Simulation summary

Compound, Symmetry, System, experimental value, Functional, Remark, Result
NaCl-type lanthanum monoarsenide, -, -, -, PBE, doubtful, density of states within about 0.2 eV of the Fermi level 0.086 states/eV per atom
zinc-blende GaSb, F-43m, "neutral Ga vacancy, 32-atom cell", -, PBEsol, doubtful, net spin moment of the cell 0.010 μB; largest spin moment on one atom 0.000 μB
NbTi2N3, "P-3m1, no. 164", "(10-10) surface plane, 5.2 Å thin film", -, MACE-MPA-0 (machine-learned potential), -, surface energy 2.51 J/m²
TaC, F-43m, "neutral F interstitial, 32-atom cell, C-rich", -, PBE, -, defect formation energy -1.21 eV
TiSnS4, C2/m, "sheet, 1 layer", -, PBE+D3(BJ), -, ionization potential 6.31 eV
ordered SnS1.5Se0.5, "P3m1, no. 156", "S-site Br (Br_{S}) (site 3 of 3), 1/12 substitution", -, PBE+D3(BJ), -, substitution energy -0.04 eV
AuHf2, "I4/mmm, no. 139", "(110) surface plane, 6.8 Å thin film", -, PBEsol, -, density of states within about 0.2 eV of the Fermi level 1.504 states/eV per atom
SiSn, P3m1, "(11-20) surface, 6.4 Å film, hydrogen-capped", -, HSE06@PBE, -, calculated smallest direct gap 2.036 eV
Ru2BaP2, "I4/mmm, no. 139", "(101) surface plane, 11.4 Å thin film", -, r2SCAN, doubtful: it includes the strain energy of another functional's geometry, surface energy 1.50 J/m²
CuSnO2, P4mm, -, -, LDA, doubtful: it relaxed to a cell whose proportions differ from the given one's by over 8%, density of states within about 0.2 eV of the Fermi level 0.469 states/eV per atom; mean Fermi velocity 3.348 10⁵ m/s
NiAl2, Immm, "(001) surface, 16.0 Å film", -, PBE, -, surface energy 1.56 J/m²
Ga2InSbAs2, "P3m1, no. 156", "Ga-site Cd (Cd_{Ga}) (next to 1 As and 3 Sb), dopant: Cd, 12.5%", -, PBE, -, density of states within about 0.4 eV of the Fermi level 0.120 states/eV per atom
In2AlGaP3As, Amm2, -, -, GLLB-SC, -, hole mass (harmonic mean over directions) 0.233 m_e
TaWSe4, -, "neutral Ta vacancy in a sheet, 36-atom cell, from the pure elements", -, r2SCAN, -, defect formation energy 5.62 eV
Nb2W3, Fmmm, "(010) surface, 6.8 Å film", -, PBEsol, -, density of states within about 0.2 eV of the Fermi level 1.004 states/eV per atom
CaCu5-type lanthanum pentanickel, "P6/mmm, no. 191", "Ni-site Mn (Mn_{Ni}) (8-fold site), 1/30 substitution", -, PBEsol, -, density of states within about 0.4 eV of the Fermi level 1.062 states/eV per atom; spin polarisation near the Fermi level -18.88 %; net spin moment of the cell 9.054 μB; largest spin moment on one atom 2.856 μB
rutile tin(IV) oxide, -, "(001) surface plane, 8.0 Å thin film", SnO2 (P42/mnm): electron affinity = 5 eV, PBEsol, -, electron affinity 5.86 eV
NbTaS2Te2, "P-6m2, no. 187", "Te-site Br (Br_{Te}), dopant: Br, 12.5%", -, PBE+D3(BJ), -, density of states within about 0.4 eV of the Fermi level 0.664 states/eV per atom
CuCrO2 (copper(I) chromite), "C2/m, no. 12", -, "CuCrO2 (R-3m): ordered moment = 2.8 μB (single crystal, for Cr, 5 K, neutron diffraction)", AM05, -, largest spin moment on one atom 2.558 μB
SnPbSeTe, "R3m, no. 160", "(11-20) surface plane, 6.6 Å thin film", -, PBE, -, calculated band gap 0.34 eV
ZrHfS3Se, "Pm, no. 6", "2D form, 2 layers thick", -, PBE+D3(BJ), -, calculated band gap 0.73 eV
Bi2Sb2SeS5, -, 2D form, -, PBE0@PBE, doubtful, electron affinity 4.83 eV
beta-trisilicon tetranitride, -, "N-site O (O_{N}) (site 2 of 2), 1/16 substitution", undoped Si3N4 (amorphous): band gap = 5.0 eV (stoichiometric), PBE, -, calculated widest gap near the Fermi level 3.471 eV; calculated gap between filled and empty levels 0.000 eV
marcasite iron ditelluride, "Pnnm, no. 58", "neutral Fe-site vacancy (V_{Fe}), 24 atoms/cell", -, PBE, -, mean outward shift of the defect site's first shell of neighbours 0.033 Å; largest shift of a host atom 0.063 Å
PtNiGeSi, Pmc21, "(010) surface, 17.6 Å film", -, PBE, doubtful: it includes the strain energy of another functional's geometry, surface energy 1.76 J/m²
SnGeSi8C10, Pm, -, -, PBEsol, -, hole mass (harmonic mean over directions) 0.615 m_e; energy of mixing from SnSi4C5 and GeSi4C5 in the R3m structure 0.610 meV/atom
RuCoAl2, P21, "(001) surface, 9.3 Å film", -, MACE-MPA-0 (machine-learned potential), -, surface energy 1.91 J/m²
LaNi2Ge2, I4/mmm, "(100) surface, 8.3 Å film", -, PBEsol, -, mean distance to the nearest neighbour 2.452 Å; distance between the film's outermost nuclei 6.598 Å; shortest distance between two atoms 2.317 Å
PtSeTe, "P3m1, no. 156", "2D form, 4 layers thick", -, LDA, doubtful, work function 5.46 eV
wurtzite cadmium monosulfide, -, "(10-10) surface plane, 10.7 Å thin film", CdS (P63mc): electron affinity = 4.5 eV (n-type), PBEsol, -, electron affinity 4.52 eV
NiCoFe, "Imm2, no. 44", -, -, LDA, -, mean Fermi velocity 2.059 10⁵ m/s; largest spin moment on one atom 2.069 μB
ZnHg2Te3, "Imm2, no. 44", "(010) surface plane, 6.9 Å thin film", -, PBEsol, doubtful: it includes the strain energy of another functional's geometry, surface energy 0.20 J/m²